Comparing methods with experiment: volume

U3Si (Pm-3m)
- measured: 20.52 Å³/atom (diffraction)
- calculated, PET-OMat-S (machine-learned potential): 19.19 Å³/atom
- calculated, HSE06: 18.8 Å³/atom
- calculated, PBE: 19.31 Å³/atom
- calculated, r²SCAN-L: 19.57 Å³/atom
- calculated, PBEsol+SOC: 18.65 Å³/atom
- calculated, MS-PBEl: 18.25 Å³/atom
- calculated, PBEsol: 18.46 Å³/atom
- calculated, r2SCAN: 19.07 Å³/atom

patronite VS4 (C2/c)
- measured: 20.99 Å³/atom (diffraction)
- calculated, rVV10: 21.05 Å³/atom
- calculated, r2SCAN: 22.67 Å³/atom
- calculated, rev-vdW-DF2: 20.45 Å³/atom
- calculated, r²SCAN+rVV10: 21.02 Å³/atom
- calculated, LDA: 18.87 Å³/atom
- calculated, r²SCAN+D3(BJ): 20.58 Å³/atom
- calculated, r²SCAN+D4: 21.29 Å³/atom

Cs4V2O3S4 (Pnma)
- measured: 27.52 Å³/atom (diffraction)
- calculated, r²SCAN+rVV10: 27.25 Å³/atom

KNaNbOF5 (Pna21)
- measured: 15.75 Å³/atom (153 K, diffraction)
- calculated, r2SCAN: 15.75 Å³/atom